DFT results

[r2SCAN+D4] BaLuO6Br [P312], on the lattice of BaLuO6I (remark: without LO-TO splitting): ω_max(Γ) = 608 cm-1
[r²SCAN] CGa2Ti6 [No. 123], +2% uniaxial strain along [001], other dimensions held (remark: without LO-TO splitting): ω_max(Γ) = 702 cm-1
[r²SCAN] ordered Cd0.2Hg0.8S0.2Se0.8 [No. 44] (remark: without LO-TO splitting): ω_max(Γ) = 232 cm-1
[Stillinger-Weber (force field)] CdHgS2 [R3m], at 6 GPa (remark: without LO-TO splitting): ω_max(Γ) = 403 cm-1
[SevenNet-0 (machine-learned potential)] L12 Ni3Pd [No. 221] (remark: without LO-TO splitting): ω_max(Γ) = 249 cm-1
[PET-MAD-S 1.6 (machine-learned potential)] MgO4Sr [No. 5] (remark: without LO-TO splitting): ω_max(Γ) = 871 cm-1
[PET-OMAD-S (machine-learned potential)] double perovskite cesium sodium indium chloride, on the lattice of Cs2AgInCl6 (remark: without LO-TO splitting): ω_max(Γ) = 294 cm-1; vs observed: unstrained Cs2NaInCl6 (Fm-3m): highest zone-centre phonon 292 cm⁻¹ (powder, Raman spectroscopy)
[PBEsol] Ba2SrCaCd [P4/mmm] (remark: without LO-TO splitting): ω_max(Γ) = 199 cm-1